GeBiSbTe4 [I-4m2] by DFT-PBE → E_f -0.03 eV atom⁻¹
Sb [I41/amd] by PBEsol+D3 → DOS near EF (about ±0.2 eV) 0.534 states/eV per atom, average band velocity magnitude at EF 14.01 10⁵ m/s
WSSe [P-3m1] by HSE06@PBE → calculated direct band gap 2.323 eV; vs measured: WSSe (alloy, P63/mmc): optical gap = 1.77 eV (1 layer, micro-photoluminescence peak)
W3Ta [Pm-3n] by EAM (force field) → atomic volume 16.7 A^3/atom
ScNbMo2Fe2 [Imm2] by TPSS → DOS near EF (about ±0.2 eV) 1.016 states/eV per atom
Ni2Fe3 [C2/m], -0.75% uniaxial strain along [001] by DFT-PBE → lattice parameter along the a axis 11.72 Å, lattice parameter b 4.026 Å, length of lattice vector c 2.449 Å, density ρ 8.278 g/cm³, mean distance to the closest neighbouring atom 2.437 Å, minimum first-shell distance around Fe 2.434 Å
Sn2GeSi [C2/m] by GFN1-xTB (tight binding) → atomic volume 27.7 A^3/atom
NbCoSi2 [P4/mmm] by DFT-PBE → atomic volume 13.3 A^3/atom
Zn3Pb3S5Te [P3m1] by DFT-PBE → atomic volume 28.9 A^3/atom
AlCoRbF6 [Imma] by PBE+U → maximum site-projected spin moment 2.800 μ_B
Ga4ZnCdO8 [F-43m], -1.2% biaxial strain in the (110) plane by DFT-PBEsol → density ρ 6.399 g/cm³, mean distance to the closest neighbouring atom 1.991 Å, minimum first-shell distance around Ga 1.971 Å, longest center-to-vertex distance in the Ga coordination polyhedron 2.033 Å, strain component in the direction normal to (110) 1.121 %
Ag2Ni [Immm] by DFT (r2SCAN) → E_f 0.25 eV atom⁻¹
SrZrO3 [Imma] by DFT-PBEsol → total energy with respect to the Cmcm structure -2.16 meV atom⁻¹
TiTaRuCo [P4mm] by LDA (VWN) → net magnetization 0.22 μ_B/atom
InN [F-43m] by DFT-PBEsol → polycrystalline transverse sound velocity 2.751 km/s, ΘD (elastic) 368.1 K; vs measured: InN (P63mc): Debye temperature = 660 K (298 K)
TaScO4 [Pmn21] by SevenNet-l3i5 (machine-learned potential) → lowest ω_opt(Γ) (< 0 if imaginary) 22.34 cm^-1
ZrTiSiGe [Pm], at 9 GPa by DFT (LDA) → lattice parameter along the a axis 5.068 Å, lattice parameter b 3.645 Å, length of lattice vector c 6.616 Å, density ρ 6.518 g/cm³, mean distance to the closest neighbouring atom 2.507 Å, minimum first-shell distance around Si 2.422 Å
Ga3InN4 [Cm] by DFT-PBEsol → K0 171 GPa
Be2MgP2 [P-3m1] by rSCAN → G_VRH 64.98 GPa, polycrystalline Young's modulus (Hill) 158.7 GPa, C11 210.8 GPa, C12 44.50 GPa, C13 37.63 GPa
PdTaNb2Si4 [Pm] by PET-OMat-S (machine-learned potential) → E_f -0.38 eV atom⁻¹
IrSb3 [Im-3], -2.4% uniaxial strain along [111], other dimensions held by hybrid DFT (HSE06) → calculated energy band gap 0.77 eV
Nb2Ta2CN3 [I4/mmm], +1.5% biaxial strain in the (001) plane by DFT-PBEsol → DOS near EF (about ±0.2 eV) 0.458 states/eV per atom, strain energy Es 11.57 meV atom⁻¹, mean in-plane stress σ∥ (positive = tensile) 11.44 GPa
CoPtSi4 [P4/mmm] by DFT-PBEsol → atomic volume 14.2 A^3/atom
TiNbSe4 [Pmn21] by MACE-MPA-0 (machine-learned potential) (remark: without LO-TO splitting) → highest-frequency Γ mode without LO–TO splitting 252 cm^-1
Hf3Ti2Zr2Si5 [C2], at 6 GPa by DFT-PBEsol → atomic volume 16.5 A^3/atom
Sn2CuAg5 [Pm], +2% uniaxial strain along [010] by DFT-PBEsol → atomic volume 17.6 A^3/atom
Ca2SrF6 [P-3m1], -3.6% biaxial strain in the (0001) plane by DFT-PBE → atomic volume 14.4 A^3/atom
GeSi2C2Sn [P3m1], +1.5% biaxial strain in the (0001) plane by PET-OMat-S (machine-learned potential) → strain energy Es 4.758 meV atom⁻¹, mean in-plane stress σ∥ (positive = tensile) 3.171 GPa
SnMg2GeO6 [R3] by MACE-MPA-0 (machine-learned potential) → lowest ω_opt(Γ) (< 0 if imaginary) 159.4 cm^-1
Al2LuLaO6 [R32], +1.2% biaxial strain in the (0001) plane by RPBE → calculated energy band gap 4.93 eV
RbLaTa2O7 [P4/mmm], +3% biaxial strain in the (110) plane by DFT (r2SCAN) → strain component in the direction normal to (110) -1.638 %
PbCl2, sheet, +1% uniaxial strain along a shortest lattice vector by RPBE → EA 4.18 eV